compound & space group & functional & result & experiment \\
\hline
RhPb & P6/mmm & MS2 & E$_{form}$ -0.1 eV atom⁻¹ & formation enthalpy = -33 kJ/mol (high-temperature direct synthesis calorimetry) \\
ZnAs & Pbca & MS2 & unit-cell edge length a 5.617 angstrom; lattice parameter b 7.175 angstrom; cell length c 7.491 angstrom & a = 5.677, b = 7.28, c = 7.559 Å (X-ray diffraction, on the paper's own axes) \\